We ran LDA on orthorhombic Ti-Ag-Au compound Ti₂AgAu [Pmm2] (periodic 1/1 multilayer) (remark: doubtful: the result may owe much to the strain of another method's geometry) and found that its maximum spin magnetic moment on a single atom is 0.506 μ_B.
We ran HSE12s on trigonal calcium vanadium oxide (Ca₂VO₃) [P3̄m1] (remark: not the ground state) and found that its maximum spin magnetic moment on a single atom is 2.469 μ_B.
We ran PBEsol on VSnO4 [Cmmm] (1 + 1 superlattice) and found that its maximum spin magnetic moment on a single atom is 0.853 μ_B.
When monoclinic Eu₂Li₂Te₂HF [P2₁/m] (periodic 2/2 multilayer) is calculated with PBEsol0, the maximum spin magnetic moment on a single atom is 6.843 μ_B.
Measurements on CoF2 (P42/mnm) find an ordered moment of 2.57 μB (rutile, powder, for Co, neutron diffraction). When rutile-type CoF₂ is calculated with v2-sregTM, the maximum spin magnetic moment on a single atom is 2.753 μ_B.
We ran HSE06 on monoclinic Ba-Sr-Eu-Bi compound BaSrEuBi₂ [P2/m] (periodic 1/1 multilayer) and found that its maximum spin magnetic moment on a single atom is 6.742 μ_B.
When monoclinic U₂SOTe₂ [P2₁/m] (periodic 2/2 multilayer) is calculated with PBEsol+SOC, the maximum spin magnetic moment on a single atom is 1.730 μ_B and the maximum absolute local orbital moment is 2.359 μ_B.
When NdSeF [P4/nmm] is calculated with r2SCAN, the maximum spin magnetic moment on a single atom is 2.729 μ_B.
We ran HSE06 on tetragonal magnesium iridium cobalt carbide (MgIr₂CoC) [P4/mmm] (remark: doubtful) and found that its maximum spin magnetic moment on a single atom is 1.877 μ_B.
In the lab, SrFeO2 (P4/mmm) shows an ordered moment of 3.6 μB (for Fe, 10 K, neutron powder diffraction). We ran HSE06 on SrFeO2 [Cmcm] and found that its maximum spin magnetic moment on a single atom is 3.523 μ_B.
When Zr2Mn2Co2SnPb [P-4m2] (1 + 1 superlattice) is calculated with HSE06 (remark: not the ground state), the maximum spin magnetic moment on a single atom is 3.928 μ_B.
When RbEuO2 [R-3m] is calculated with r2SCAN, the maximum spin magnetic moment on a single atom is 5.930 μ_B.
We ran PBEsol on orthorhombic W-Co compound WCo₅ [Cmmm] (remark: doubtful) and found that its maximum spin magnetic moment on a single atom is 0.987 μ_B.
When La2AlFeO6 [Fm-3m] (1 + 1 superlattice) is calculated with WC (remark: doubtful: the result may owe much to the strain of another method's geometry), the maximum spin magnetic moment on a single atom is 3.724 μ_B.
We ran rVV10 on a sheet of CrSCl and found that its maximum spin magnetic moment on a single atom is 2.825 μ_B.
We ran r2SCAN on hexagonal manganese cadmium selenide (MnCdSe₂) [P6̄m2] (periodic 4/4 multilayer) (remark: not the ground state) and found that its maximum spin magnetic moment on a single atom is 4.398 μ_B.